Computed values

| crystal | space group | system | measured | theory | remark | V/N [Å³/atom] |
|---|---|---|---|---|---|---|
| Y<sub>3</sub>AlN | Pm-3m | +1.6% isotropic strain within the (111) plane | - | DFT-LDA | - | 21.1 |
| V<sub>2</sub>CuSi | P4/mmm | - | - | rMS-RPBEl | - | 12.5 |
| Ta<sub>2</sub>V<sub>2</sub>GeSi | P4mm | - | - | r2SCAN+SOC | - | 14.8 |
| CsRbH<sub>4</sub>N<sub>2</sub> | Pm | - | - | GGA-PBEsol | - | 16.0 |
| Sn<sub>2</sub>GeSi | P-4m2 | - | - | MACE-MPA-0 (machine-learned potential) | - | 27.8 |
| Al4NPAs2 | Amm2 | - | - | r²SCAN | - | 18.6 |
| RhRu<sub>2</sub>Al<sub>3</sub> | P4/mmm | - | - | DFT-LDA | - | 12.9 |
| lanthanum hafnate pyrochlore | - | - | - | GGA-PBEsol | - | 14.0 |
| Cu2ZnSnS4 | I-42m | +0.75% uniaxial strain along [100] | unstrained Cu2ZnSnS4 (I-4): volume 20.02 Å³/atom (293 K, diffraction) | GGA-PBEsol | - | 19.4 |
| AlScZr2 | Pmm2 | - | - | GGA-PBEsol | - | 20.6 |
| Cd<sub>6</sub>Te<sub>5</sub>Se | Cm | +2.25% isotropic strain within the (010) plane | - | bond-order (force field) | - | 33.7 |
| GaAl<sub>5</sub>P<sub>5</sub>As | Cm | -2% isotropic strain within the (001) plane | - | r2SCAN+D3(BJ) | - | 20.1 |
| In<sub>3</sub>PAs<sub>2</sub> | P6<sub>3</sub>mc | - | - | GGA-PBEsol | - | 27.2 |
| MoNb<sub>6</sub>In | Pm-3 | - | - | SOGGA11 | - | 18.1 |
| ScCuCoGa | F-43m | - | - | LAK | doubtful: a missing or small moment may come from starting with too little spin, or none | 14.4 |
| monoclinic Cd4ZnSSeTe3 | Cm | - | - | GGA-PBEsol | - | 29.4 |